Simulation summary

According to r2SCAN, of the electrons alone, at long wavelengths, As₂OSr₄ (space group I4/mmm, tetragonal) has a birefringence δ of 0.091 and an optical index n of 2.591. According to r2SCAN, Nb₃O₆Ti (space group R-3, rhombohedral) has a formation energy from the elements of -2.80 eV/atom. At the r2SCAN level, NaGaO2 (space group Pna21) shows a formation energy from the elements of -2.06 eV/atom. According to r2SCAN+rVV10, orthorhombic GeS has a max. principal κ_L (300 K, BTE, r2SCAN) of 11.06 W m-1 K-1. At the r2SCAN level, O₉Sb₄Zn (space group P2/c, monoclinic) shows a κ_lat along the a axis at 300 K from the phonon Boltzmann equation in r2SCAN of 2.95 W m-1 K-1, a κ_ph(300 K) parallel to b from the Peierls–Boltzmann equation at the r²SCAN level of 3.28 W m-1 K-1, a phonon thermal conductivity along the c axis at 300 K from r2SCAN Boltzmann transport calculations of 4.33 W m-1 K-1, a phonon MFP at 50% of cumulative κ_L at 300 K from the Boltzmann transport equation with r2SCAN of 48.2 nm, a direction-averaged phonon thermal conductivity of the isotopically pure crystal at 300 K from the Boltzmann transport equation with r2SCAN of 3.49 W m-1 K-1 and a four-phonon contribution to the total scattering rate of heat-carrying phonons at 300 K (BTE, r2SCAN) of 8.2 %. At the HSE06 with spin-orbit coupling level, Br₂SeSn₂ (space group R-3m, rhombohedral) shows a calculated band gap of 1.16 eV. According to r2SCAN+rVV10, GaO₆Y₃ (space group Cmc2₁, orthorhombic) has a modulus of rigidity of 69 GPa and a Young's modulus E of 181 GPa. As measured, WSe2 (P63/mmc) has a volume of 20.15 Å³/atom (diffraction). According to r2SCAN+rVV10, 2H-WSe2 (space group P63/mmc) has an average volume per atom of 20.7 Å3/atom. At the r2SCAN level, Cr₂GaMn₃ (space group P-3m1, trigonal) shows a calculated density of 6.53 g/cm3, an E_hull (compound itself excluded from the hull) of 27 meV/atom, an atomisation energy per atom of 3.34 eV/atom and a density of states at the Fermi energy of 0.60 per eV per atom. At the r2SCAN+rVV10 level, AgRhS2 (space group P21/m) shows a formation energy from the elements of -0.45 eV/atom. When Sb2SnZn (I-42d) is measured, the band gap is 0.4 eV (chalcopyrite). At the r2SCAN+rVV10 level, chalcopyrite Sb₂SnZn (remark: without spin-orbit coupling) shows a calculated band gap of 0.25 eV. At the r2SCAN level, In₃Sc₂ (space group P4/m, tetragonal) shows a calculated density of 6.39 g/cm3, an E_hull (compound itself excluded from the hull) of 19 meV/atom, an atomisation energy per atom of 3.53 eV/atom and a density of states at the Fermi energy of 0.66 per eV per atom.